How well do first-principles methods describe Sr2(C2HO4)2(C2O4)·2H2O (P21/c)?

Volume. Calculations give 10.94 Å³/atom with r2SCAN and 10.69 Å³/atom with r2SCAN+rVV10. In the lab it is 10.95 Å³/atom (diffraction).